Simulation summary

Within r2SCAN, MoPt2 (space group Immm) (-1% uniaxial strain along [100]) is found to have a softest optical mode frequency at q = 0 (negative if unstable) of 108.2 cm-1.
SrGeSO6 (space group P312) was studied in evGW0@r2SCAN, where its theoretical VBM–CBM gap equals 6.8 eV.
half-Heusler ZrCoSb was studied in HSE06, where its theoretical VBM–CBM gap equals 1.6 eV.
ZnAl2SiP4 (space group I-42m) was studied in B3LYP+SOC, where its V/N equals 20 A^3/atom.
Within r2SCAN, zinc orthosilicate (space group Cmmm) (remark: doubtful) is found to have a directional harmonic mean hole mass ⟨1/m_h*⟩⁻¹ of 1.188 m0.
Sn2GeSiO8 (space group C2/m) was studied in SevenNet-0+D3(BJ) (machine-learned potential), where its softest optical mode frequency at q = 0 (negative if unstable) equals 117.1 cm-1.
ScZr2N3 (space group P-3m1) was studied in optB86b-vdW+U, where its V/N equals 12 A^3/atom.
CuAg3O2 (space group C2/m) was studied in PBEsol, where its theoretical VBM–CBM gap equals 0.5 eV.
Hf4N (space group Pm-3m) was studied in HSE06, where its formation energy equals -0.7 eV atom⁻¹.
TlCu3S2 (space group C2/m) was studied in PET-OMat-S (machine-learned potential), where its softest optical mode frequency at q = 0 (negative if unstable) equals 27.42 cm-1.
Within MACE-MPA-0 (machine-learned potential), TaRuZnNi (space group Pmmm) is found to have a V/N of 14 A^3/atom.
MnFeNiGa (space group F-43m) (at 2.5 GPa) was studied in LDA, where its theoretical VBM–CBM gap equals 0.0 eV.
Al2PAs (space group R3m) (+2.25% biaxial strain in the (0001) plane) was studied in LDA, where its V/N equals 22 A^3/atom.
NbPt3 (space group Pm-3m) was studied in optPBE-vdW, where its V/N equals 16 A^3/atom. Measurements on NbPt3 (P21/m) find a volume of 15.35 Å³/atom (diffraction).
ZrSi5C4Ge2 (space group P3m1) was studied in PBEsol, where its D(E) averaged from about 0.4 eV below to about 0.4 eV above E_F equals 0.270 states/eV per atom.
Within HISS, Ta6NiPt (space group Pm-3) (remark: doubtful: the average over energy may be far from the value at the Fermi level itself, and can even change the other way) is found to have a D(E) averaged from about 0.4 eV below to about 0.4 eV above E_F of 0.704 states/eV per atom.